{"compound": "TiMo2N", "space_group": "No. 194", "method": "SevenNet-0 (machine-learned potential)", "volume per atom [Å³ per atom]": 13.1}
{"compound": "Cu4Cd2HfSnS8", "space_group": "Amm2", "system": "+1.6% uniaxial strain along [100]", "method": "PBEsol", "volume per atom [Å³ per atom]": 20.8}
{"compound": "monoclinic silver(I) carbonate", "system": "uniaxial strain ∥ [001]: +1%", "method": "r2SCAN", "volume per atom [Å³ per atom]": 12.5, "expt.": "unstrained Ag2CO3 (P21/m): volume 12.57 Å³/atom (diffraction)"}
{"compound": "Zn6La2Ca", "space_group": "No. 191", "method": "SG4", "volume per atom [Å³ per atom]": 21.4}
{"compound": "C54 TiGe2", "space_group": "Fddd", "system": "-0.5% biaxial strain in the (010) plane", "method": "r2SCAN", "volume per atom [Å³ per atom]": 15.7, "expt.": "unstrained TiGe2 (Fddd): volume 15.97 Å³/atom (diffraction)"}
{"compound": "Cr3C2 (chrome carbide)", "space_group": "No. 63", "system": "uniaxial strain ∥ [010]: +2.4%", "method": "MACE-MPA-0 (machine-learned potential)", "volume per atom [Å³ per atom]": 8.8, "expt.": "unstrained Cr3C2 (Pnma): volume 9.02 Å³/atom (diffraction)"}
{"compound": "Li (lithium metal)", "space_group": "No. 225", "method": "HSE03", "volume per atom [Å³ per atom]": 20.4, "expt.": "volume 21.35 Å³/atom (diffraction)"}
{"compound": "Cu2PdMg4", "space_group": "No. 166", "method": "HSE06", "volume per atom [Å³ per atom]": 17.6}
{"compound": "Sr4SbPBr2", "space_group": "No. 11", "method": "PBEsol", "volume per atom [Å³ per atom]": 33.4}
{"compound": "SnMo2Se6", "space_group": "No. 8", "method": "rev-vdW-DF2", "volume per atom [Å³ per atom]": 22.5}
{"compound": "Al2ZnLaSi", "space_group": "No. 107", "method": "PBEsol", "volume per atom [Å³ per atom]": 19.0}
{"compound": "CaOF", "space_group": "No. 12", "system": "+3.6% (001) biaxial strain", "method": "PBEsol+D3(BJ)-ATM", "volume per atom [Å³ per atom]": 13.1}
{"compound": "Mg6Cd2S5Te3", "space_group": "No. 156", "system": "+0.5% (0001) biaxial strain", "method": "PBEsol", "volume per atom [Å³ per atom]": 26.8}
{"compound": "In2Zr6N", "space_group": "No. 123", "system": "uniaxial strain ∥ [110]: +1%", "method": "PET-OMat-S (machine-learned potential)", "volume per atom [Å³ per atom]": 20.3}
{"compound": "Cd3MgSSe3", "space_group": "No. 156", "system": "-4.5% (0001) biaxial strain", "method": "r2SCAN", "volume per atom [Å³ per atom]": 25.9}
{"compound": "Ga2V4GeC", "space_group": "No. 164", "method": "r2SCAN", "volume per atom [Å³ per atom]": 13.1}
{"compound": "SrNbAsO2", "space_group": "P4/mmm", "method": "r2SCAN", "volume per atom [Å³ per atom]": 17.4}
{"compound": "CS2 (carbon disulphide)", "space_group": "No. 136", "system": "pressurized to 0.5 GPa", "method": "LDA", "volume per atom [Å³ per atom]": 22.0}
{"compound": "BiLiCs2Cl6", "space_group": "No. 225", "method": "LDA", "volume per atom [Å³ per atom]": 27.1}
{"compound": "RuTiZrPb3O9", "space_group": "No. 38", "system": "+1.2% (100) biaxial strain", "method": "r2SCAN", "volume per atom [Å³ per atom]": 13.4}
{"compound": "AgCuPd2La2Ca2", "space_group": "No. 8", "method": "HSE06", "volume per atom [Å³ per atom]": 25.9}
{"compound": "SnCoMnZr", "space_group": "No. 216", "method": "r2SCAN", "volume per atom [Å³ per atom]": 15.1}
{"compound": "InCu3AuAg", "space_group": "No. 164", "system": "P-3m1 site ordering, fraction of unlike pairs = 0%", "method": "PET-OMat-S (machine-learned potential)", "volume per atom [Å³ per atom]": 15.5}
{"compound": "Al3In2As3Sb2", "space_group": "No. 44", "method": "PET-MAD-S 1.6 (machine-learned potential)", "volume per atom [Å³ per atom]": 27.5}
{"compound": "Ti5AgCo4", "space_group": "No. 123", "method": "PBEsol", "volume per atom [Å³ per atom]": 13.5}
{"compound": "Al2Ag2Y", "space_group": "No. 139", "method": "PBEsol+SOC", "volume per atom [Å³ per atom]": 19.5}
{"compound": "Hg3Zn3SSe5", "space_group": "P3m1", "method": "GAM", "volume per atom [Å³ per atom]": 28.0}
{"compound": "PbIrZr", "space_group": "No. 189", "method": "r2SCAN", "volume per atom [Å³ per atom]": 20.1}
{"compound": "C12H4I4O2S4", "space_group": "No. 2", "method": "rVV10", "volume per atom [Å³ per atom]": 16.7, "expt.": "volume 17.76 Å³/atom (300 K, diffraction)"}
{"compound": "L12 Ni3Pt", "system": "AFM stacking of FM (111) layers", "method": "OFR2", "volume per atom [Å³ per atom]": 11.6}
{"compound": "Cs2SI2Br4", "space_group": "No. 139", "method": "r2SCAN", "volume per atom [Å³ per atom]": 37.4}
{"compound": "ZnAgSr", "space_group": "No. 189", "method": "PBEsol", "volume per atom [Å³ per atom]": 23.7}